We ran r2SCAN meta-GGA on a nanosheet of InSbTe2Se and found that its computed minimum direct band gap is 1.034 eV.

When monoclinic Ge6SeTe5 (Cm) is calculated with WC, the computed minimum direct band gap is 0.655 eV.

In the lab, WMoS2Se2 (alloy, P63/mmc) shows an optical gap of 1.74 eV (nanostructure, UV-Vis absorbance). We ran GFN1-xTB (tight binding) on trigonal WMoS2Se2 (P3m1) and found that its computed minimum direct band gap is 1.242 eV.

When a nanosheet of SnGeSe2 is calculated with DFT (PBEsol), the computed minimum direct band gap is 0.918 eV.

We ran r²SCAN+D4 on trigonal Bi3Te2Se (P3m1) and found that its computed minimum direct band gap is 0.298 eV.

We ran WC on hexagonal ScAlN2 (P-6m2) (+4.5% shear, axes [1-100] and [0001]) and found that its computed minimum direct band gap is 1.819 eV.

When delafossite CuRhO2 (R-3m) (+0.8% uniaxial strain along [1-100]) is calculated with r2SCAN meta-GGA, the computed minimum direct band gap is 1.452 eV.

We ran GW (G0W0@PBEsol) on BeCdNCl (P3m1) (at 5 GPa) and found that its computed minimum direct band gap is 1.284 eV.

We ran MS2 on cubic SnSi3C4 (P-43m) and found that its computed minimum direct band gap is 1.987 eV.

When tetragonal CaSrHf2O6 (P4/mmm) is calculated with HSE06@PBE, the computed minimum direct band gap is 5.915 eV.

When unstrained CdGa2S4 (thiogallate, I-4) is measured, the smallest direct gap is 3.25 eV (300 K, forbidden transition, optical). When defect chalcopyrite CdGa2S4 (I-4) (+1.5% uniaxial strain along [100]) is calculated with HSE06@PBE, the computed minimum direct band gap is 3.134 eV.

We ran PBE0@PBE on monoclinic Li4SnCO6 (C2) (under 16 GPa) and found that its computed minimum direct band gap is 6.529 eV.

When rhombohedral LuYSc2O6 (R32) (at the lattice parameters of LaYSc2O6) is calculated with SCAN, the computed minimum direct band gap is 3.942 eV.

We ran PBEsol0 on TiSO5 (Pnma) (+2% uniaxial strain along [010]) and found that its computed minimum direct band gap is 4.371 eV.

Measurements on ZnSnO3 (R-3) find a band gap of 3.7 eV (powder, optical absorption). We ran PBE+D3 on rhombohedral zinc tin trioxide (R32) and found that its computed minimum direct band gap is 1.149 eV.

In the lab, unstrained GaAs (zincblende, F-43m) shows a band gap of 1.42 eV (297 K, earlier measurement quoted from literature). When zinc-blende GaAs (F-43m) (-1.5% biaxial strain in the (001) plane) is calculated with WC (remark: doubtful: the gap is so narrow that the bands may be crossed or inverted), the computed minimum direct band gap is 0.102 eV.